Calculations on LBO (lithium triborate) with r²SCAN+D4 yield a volume of 8.8 Å³ per atom. Experimentally, it has a volume of 9.06 Å³/atom (298 K, diffraction).

Calculations on Td-tungsten ditelluride with vdW-DF3-opt2 yield a formation energy of -0.08 eV per atom. As measured, WTe2 (Pmn21) has a formation enthalpy of -38 kJ/mol (single crystal, 298.15 K, fluorine combustion calorimetry).

Calculations on Ag5IO6 in R-3c with DFT-PBEsol yield a formation energy of -0.18 eV per atom.

Calculations on potassium magnesium carbonate in R-3m with SCAN yield a bulk modulus of 69 GPa. Experiment gives K2Mg(CO3)2 (R-3m) a bulk modulus of 57 GPa (single crystal, synchrotron single-crystal XRD in a diamond-anvil cell).

With MS2, we obtain for YbAgGe in P-62m a formation energy of -0.57 eV per atom.

Calculations on zircon-type holmium orthovanadate with r²SCANh yield an elastic constant C33 of 344 GPa, an elastic constant C44 of 52.4 GPa and an elastic constant C66 of 19.9 GPa. In the lab, it shows a C33 of 310.5 GPa, a C44 of 48.5 GPa and a C66 of 16.1 GPa.

With CAM-B3LYP, we obtain for CsCl-type CsBr in Pm-3m (on the r2SCAN+rVV10 structure) a computed least direct gap of 8.64 eV. Experiment gives it a band gap of 7.3 eV.

Calculations on boron carbide in Cm with HSEsol (remark: in the model cell's axes, which needn't be the real crystal's) yield an elastic constant C11 of 531 GPa, an elastic constant C12 of 108 GPa, an elastic constant C13 of 99.2 GPa, an elastic constant C33 of 594 GPa, an elastic constant C44 of 216 GPa and an elastic constant C66 of 201 GPa.

With PBE0, we obtain for alpha-BiB3O6 in C2 a volume of 11.8 Å³ per atom. As measured, it has a volume of 11.13 Å³/atom (diffraction).

With SCAN, we obtain for cerium monosulfide in Fm-3m an elastic constant C33 of 201 GPa, an elastic constant C44 of 26.8 GPa and an elastic constant C66 of 26.8 GPa.

With MS2, we obtain for Sr2Bi2O5 in Pnma a volume of 18.8 Å³ per atom.

With RPBE, we obtain for B2 TiCo an elastic constant C33 of 245 GPa, an elastic constant C44 of 68.3 GPa and an elastic constant C66 of 68.3 GPa. Experiment gives it a C44 of 68 GPa (rectangular parallelepiped resonance).

With DFT-PBE, we obtain for cuprostibite (dicopper antimonide) a formation energy of 0.03 eV per atom. As measured, it has a formation enthalpy of -2.74 kcal/mol (298 K).

Calculations on iodargyrite (silver iodide) with rev-vdW-DF2 yield a bulk modulus of 30 GPa. In experiments on it, the bulk modulus is 24 GPa (295 K).

Calculations on 2H-tin disulfide in P-3m1 with MS2 yield a formation energy of -0.47 eV per atom. Experiment gives it a formation enthalpy of -40 kcal/mol (298 K).

Calculations on palladium hydride in Fm-3m with revPBE+D3 yield a lattice constant a of 4.048 Å. As measured, PdH (Fm-3m) has a = 4.09 Å (powder, 77 K).

With rev-vdW-DF2, we obtain for åkermanite (dicalcium magnesium disilicate) a formation energy of -3.12 eV per atom. When Ca2MgSi2O7 (P-421m) is measured, the formation enthalpy is -926.2 kcal/mol (akermanite, 298 K).

With r²SCAN+D4, we obtain for sulvanite Cu3VS4 a volume of 19.1 Å³ per atom. In experiments on it, the volume is 19.59 Å³/atom (diffraction).

Calculations on Cs2Hg3S4 in Ibam (on the r2SCAN+rVV10 structure) with G0W0@r²SCAN yield a computed least direct gap of 3.30 eV. Experiment gives Cs2Hg3S4 (Ibam) a band gap of 2.81 eV (direct).

With OFR2, we obtain for alpha-Ti in P63/mmc an elastic constant C33 of 208 GPa, an elastic constant C44 of 52.9 GPa and an elastic constant C66 of 55.4 GPa. Experiment gives it a C33 of 181 GPa (α (hcp), single crystal, 298 K), a C44 of 46.7 GPa (hexagonal, single crystal, 293 K) and a C66 of 35.2 GPa (hexagonal, single crystal, 298 K).

Calculations on MoPt2-type VPt2 with revPBE yield a lattice constant a of 2.754 Å, a lattice constant b of 3.837 Å and a lattice constant c of 8.457 Å. As measured, it has a = 2.724, b = 8.302 Å (X-ray powder diffraction, on the paper's own axes).

Calculations on B2 nitinol with rev-vdW-DF2 yield a spin moment of Ti of 0.00 μB and a spin moment of Ni of 0.00 μB.

With DFT-r2SCAN, we obtain for orthorhombic samarium aluminate an elastic constant C33 of 410 GPa, an elastic constant C44 of 152 GPa and an elastic constant C66 of 150 GPa.

Calculations on Pd2Ga in Pnma with DFT-HSE06 yield a lattice constant a of 5.574 Å, a lattice constant b of 4.052 Å and a lattice constant c of 7.782 Å. Measurements on it find a = 5.493, b = 4.064, c = 7.814 Å (diffraction, on the paper's own axes).